Q: What does PBE give for 3C-SiC [F-43m] (at 8 GPa)?
A: The volume is 10 Å³/atom.
As measured, SiC (F-43m) at ambient pressure has a volume of 10.35 Å³/atom (diffraction).

Q: What does RPBE give for tetragonal Pt₂Si (at a pressure of 3 GPa)?
A: The volume is 16 Å³/atom.
In the lab, Pt2Si (I4/mmm) at ambient pressure shows a volume of 15.49 Å³/atom (diffraction).

Q: What does PBEsol give for Hg2SSe [P3m1]?
A: The volume is 27 Å³/atom.

Task: estimate the AM05 result for TiSnS₄ [I-4].
Answer: volume 27 Å³/atom

Task: estimate the r2SCAN result for zinc-blende InP [F-43m] ((111) in-plane biaxial strain of +1%).
Answer: volume 26 Å³/atom
Experimentally, unstrained InP (F-43m) has a volume of 25.27 Å³/atom (diffraction).

Task: estimate the LDA result for CsCl-type LiAg [Pm-3m] (+1% biaxial strain in the (110) plane).
Answer: volume 14 Å³/atom
As measured, unstrained LiAg (Pm-3m) has a volume of 15.90 Å³/atom (diffraction).

Q: What does PET-OMAD-S (machine-learned potential) give for YCu [R-3m]?
A: The volume is 20 Å³/atom.

Q: What does PBEsol give for rock-salt CaSe [Fm-3m]?
A: The volume is 25 Å³/atom.

Q: What does LDA give for ZrAg₂Zn [Fm-3m]?
A: The volume is 17 Å³/atom.

Q: What does PBEsol give for ZrWN [P3m1]?
A: The volume is 14 Å³/atom.

Task: estimate the MEAM (force field) result for Li [Im-3m] (-1.6% biaxial strain in the (001) plane).
Answer: volume 22 Å³/atom
In experiments on unstrained Li (Im-3m), the volume is 21.05 Å³/atom (20 K, diffraction).

Task: estimate the rigid-ion Morse (force field) result for rock-salt MgO (uniaxially strained by +0.8% along [001]).
Answer: volume 10 Å³/atom
When unstrained MgO (Fm-3m) is measured, the volume is 9.34 Å³/atom (diffraction).